DFT results

Experimentally, BeO (P63mc) has a volume of 6.90 Å³/atom (diffraction). With GGA-PBEsol, we obtain for wurtzite BeO a mean atomic volume of 6.9 Å³/atom.
Experiment gives SbSI (Pnma) a volume of 29.49 Å³/atom (diffraction). Calculations on paraelectric SbSI [Pnma] with rVV10 yield a mean atomic volume of 31.1 Å³/atom.
When GaSm4SbS9 (Aea2) is measured, the volume is 22.52 Å³/atom (293 K, diffraction). Calculations on orthorhombic GaSm4SbS9 [Aea2] with PBE0 yield a mean atomic volume of 22.9 Å³/atom.
In experiments on Pt3Sc (Pm-3m), the volume is 15.50 Å³/atom (diffraction). With SCAN, we obtain for Cu3Au-type Pt3Sc a mean atomic volume of 15.3 Å³/atom.
In the lab, InAgS2 (I-42d) shows a volume of 24.16 Å³/atom (diffraction). With GGA-PBEsol, we obtain for chalcopyrite InAgS2 [I-42d] a mean atomic volume of 23.9 Å³/atom.
Measurements on ZnGeAs2 (I-42d) find a volume of 22.40 Å³/atom (diffraction). Calculations on chalcopyrite ZnGeAs2 with r²SCAN-L yield a mean atomic volume of 22.9 Å³/atom.
In the lab, Ga2SrO4 (P21/c) shows a volume of 14.42 Å³/atom (diffraction). With r²SCAN+D3, we obtain for monoclinic Ga2SrO4 [P21/c] a mean atomic volume of 14.2 Å³/atom.
With SCAN, we obtain for cubic CaCsCl3 a mean atomic volume of 31.4 Å³/atom.
When GaAgSe2 (I-42d) is measured, the volume is 24.26 Å³/atom (diffraction). Calculations on chalcopyrite GaAgSe2 [I-42d] with BLYP yield a mean atomic volume of 27.5 Å³/atom.
Experimentally, Ta4Ba5O15 (P-3m1) has a volume of 14.23 Å³/atom (diffraction). Calculations on hexagonal perovskite Ta4Ba5O15 with SCAN yield a mean atomic volume of 14.3 Å³/atom.
When GaFeCo2 (Fm-3m) is measured, the volume is 11.80 Å³/atom (diffraction). With HSEsol, we obtain for Heusler GaFeCo2 a mean atomic volume of 11.3 Å³/atom.
Calculations on hexagonal Lu5Ge3 [P63/mcm] with r2SCAN meta-GGA yield a mean atomic volume of 22.8 Å³/atom.
Experimentally, Y2S3 (P21/m) has a volume of 23.57 Å³/atom (293 K, diffraction). With B3LYP, we obtain for delta-Y2S3 [P21/m] a mean atomic volume of 24.7 Å³/atom.
When Si (Fd-3m) is measured, the volume is 20.02 Å³/atom (diffraction). Calculations on Si-I with r2SCAN meta-GGA yield a mean atomic volume of 20.2 Å³/atom.
As measured, Nb6K4O17 (Pna21) has a volume of 15.55 Å³/atom (diffraction). Calculations on orthorhombic Nb6K4O17 [Pna21] with BLYP yield a mean atomic volume of 16.6 Å³/atom.
Calculations on 1T-VSe2 with r2SCAN meta-GGA yield a mean atomic volume of 21.6 Å³/atom.
Experimentally, CuAg3S2 (I41/amd) has a volume of 18.41 Å³/atom (diffraction). With RPBE, we obtain for jalpaite CuAg3S2 a mean atomic volume of 21.4 Å³/atom.
Calculations on B2 InPd with AM05 yield a mean atomic volume of 17.1 Å³/atom.
With B3LYP, we obtain for tetragonal CuBaSeF [P4/nmm] a mean atomic volume of 21.8 Å³/atom.
Experiment gives Pb3B3O10N (Pnma) a volume of 13.46 Å³/atom (293 K, diffraction). Calculations on orthorhombic Pb3B3O10N [Pnma] with PBE+D3 yield a mean atomic volume of 13.8 Å³/atom.
In the lab, YCl3 (C2/m) shows a volume of 31.05 Å³/atom (diffraction). Calculations on monoclinic YCl3 [C2/m] with optB86b-vdW yield a mean atomic volume of 29.8 Å³/atom.
Calculations on Rb3Ti3O(PO4)3(P2O7) [Pca21] with PBE+D3 yield a mean atomic volume of 14.0 Å³/atom.
Calculations on half-Heusler CoZrSb with optB86b-vdW yield a mean atomic volume of 18.5 Å³/atom.
Experimentally, Pt2Si (I4/mmm) has a volume of 15.49 Å³/atom (diffraction). With rev-vdW-DF2, we obtain for Pt2Si [I4/mmm] a mean atomic volume of 15.6 Å³/atom.